Calculated properties

trigonal RhLiNa$_{2}$H$_{6}$ in P-3m1; PET-MAD-S 1.6 (machine-learned potential); bulk elastic modulus: 22 GPa
body-centered tetragonal In, uniaxial [110] strain of +1.6%; MGGAC; mean density of states in a window of roughly ±0.2 eV centred on E$_{F}$: 0.417 states/eV per atom; average band velocity magnitude at E$_{F}$: 16.39 10⁵ m/s; Drude ħω_p (rms average over x, y and z): 10.64 eV; directionally averaged resistivity–mean free path product: 7.309 10⁻¹⁶ Ω m² [experimental value: unstrained In (I4/mmm): plasma energy = 10.9 eV (unrestricted Drude plus two-Lorentz fit)]
orthorhombic ZnPdPtZr in Imm2, at the lattice parameters of ZrPtNiZn; MS-B86bl; mean density of states in a window of roughly ±0.2 eV centred on E$_{F}$: 0.524 states/eV per atom; average band velocity magnitude at E$_{F}$: 5.121 10⁵ m/s
tetragonal CaKRbH$_{4}$ in I4mm; DFT-HSE06; theoretical direct band gap: 4.522 eV
S in Cmcm, at 8 GPa; DFT (LDA); volume: 17.5 Å^3/atom [experimental value: S (Fddd) at ambient pressure: volume = 25.76 Å³/atom (298 K, diffraction)]
orthorhombic Ag$_{2}$Pt$_{5}$Pd in Immm, under uniaxial strain of +1.6% in the [001] direction, other dimensions fixed; HISS; mean density of states in a window of roughly ±0.2 eV centred on E$_{F}$: 0.595 states/eV per atom; elastic strain energy: 3.104 meV/atom; tension-positive uniaxial stress: 4.041 GPa
rhombohedral MgO in R3m; DFT-HSE06; theoretical energy gap: 5.23 eV [experimental value: MgO (Fm-3m): band gap = 7.77 eV (reflectance)]
tetragonal Rh$_{6}$TiV in P4/mmm; HSEsol; volume: 13.2 Å^3/atom
orthorhombic SnCa$_{2}$O$_{4}$ in Pbam, pressurized to 12 GPa; BLYP; volume: 12.7 Å^3/atom [experimental value: SnCa2O4 (Pbam) at ambient pressure: volume = 13.02 Å³/atom (diffraction)]
Sc4As3S in Cmmm; DFT-r2SCAN (remark: without LO-TO splitting); maximum zone-center phonon frequency (no LO-TO splitting): 288 1/cm
tetragonal ZnFeY$_{2}$C in P4/mmm; AM05; lowest ω$_{opt}$(Γ) (< 0 if imaginary): 39.54 1/cm
trigonal Al$_{3}$NiRu$_{2}$ in P-3m1; rSCAN; mean density of states in a window of roughly ±0.2 eV centred on E$_{F}$: 0.220 states/eV per atom
orthorhombic NiPtIrTi in Pmmm; r2SCAN+rVV10 (remark: doubtful: the cells may be in different spin or electronic states, so their differences needn't come from the stated change); mean density of states in a window of roughly ±0.2 eV centred on E$_{F}$: 0.749 states/eV per atom; average band velocity magnitude at E$_{F}$: 2.868 10⁵ m/s
orthorhombic Ti$_{3}$O in Cmcm; DFT-HSE06; mean density of states in a window of roughly ±0.2 eV centred on E$_{F}$: 0.388 states/eV per atom
monoclinic InOF in P2$_{1}$/c; DFT-r2SCAN; volume: 12.6 Å^3/atom [experimental value: InOF (Fddd): volume = 12.48 Å³/atom (diffraction)]
tetragonal BaLi$_{2}$Te$_{2}$ in I4/mmm; PBEsol+D3; theoretical energy gap: 1.18 eV
monoclinic Cd$_{5}$ZnMgTe$_{7}$ in Cm, pressurized to 2 GPa; DFT-HSE06; volume: 32.6 Å^3/atom
Ba4MgZn3Al2 in Cm; r2SCAN+SOC; heat of formation: -0.20 eV per atom
monoclinic La$_{2}$SbTe in C2/m; DFT (LDA); volume: 32.6 Å^3/atom
BeZnGe2As4 in I-4, +1% uniaxial strain along [110]; DFT-HSE06 (remark: without LO-TO splitting); maximum zone-center phonon frequency (no LO-TO splitting): 510 1/cm
tetragonal TaCeSbO in P4/nmm; DFT-r2SCAN (remark: doubtful: the cell isn't fully relaxed); mean density of states in a window of roughly ±0.2 eV centred on E$_{F}$: 1.013 states/eV per atom; spin polarization near the Fermi level: 93.41 %; maximum local spin moment: 0.740 μ_B
tetragonal AgIrY$_{2}$C in P4/mmm; DFT-PBEsol; heat of formation: -0.56 eV per atom
monoclinic In$_{3}$GaAs$_{4}$ in P2/m; HSEsol; volume: 21.6 Å^3/atom
triclinic In$_{3}$ZnPTe$_{2}$Se$_{2}$ in P1; DFT-HSE06; maximum phonon frequency at Γ (simulation cell): 325.9 1/cm; ΔE$_{mix}$ vs. P1 ZnIn$_{3}$PTe$_{4}$ and P1 ZnIn$_{3}$PSe$_{4}$: 6.324 meV/atom
K2AuCuSe2 in C2/m; r2SCAN+D4 (remark: doubtful: it includes the strain energy of another functional's geometry); heat of formation: -0.79 eV per atom
monoclinic SnIrTe in P2$_{1}$/c; DFT-r2SCAN (remark: without LO-TO splitting); maximum zone-center phonon frequency (no LO-TO splitting): 222 1/cm
AlB2-type ZrB$_{2}$, under +4.5% shear between [0001] and [1-100]; PET-MAD-S 1.6 (machine-learned potential); elastic strain energy: 13.92 meV/atom; shear stress: 10.01 GPa
CsRb2InBr3Cl in Pm; DFT-r2SCAN; volume: 41.0 Å^3/atom
tetragonal Nb$_{4}$Ta$_{3}$Hf in P4/mmm; DFT-HSE06; theoretical energy gap: 0.00 eV
ScZrZn2 in P4/mmm; PBEsol+SOC; mean density of states in a window of roughly ±0.2 eV centred on E$_{F}$: 0.923 states/eV per atom; average band velocity magnitude at E$_{F}$: 2.283 10⁵ m/s
rhombohedral ZnCuNiY in R3m; PET-OMat-S (machine-learned potential); Voigt–Reuss–Hill shear modulus: 32.23 GPa; Young's modulus (Voigt–Reuss–Hill average): 85.25 GPa; C$_{11}$: 154.2 GPa; C$_{12}$: 74.18 GPa; C$_{13}$: 48.63 GPa; C$_{33}$: 97.83 GPa
tetragonal AlInAg$_{2}$Se$_{4}$ in I-4; PET-OMAD-S+D3(BJ) (machine-learned potential); heat of formation: -0.38 eV per atom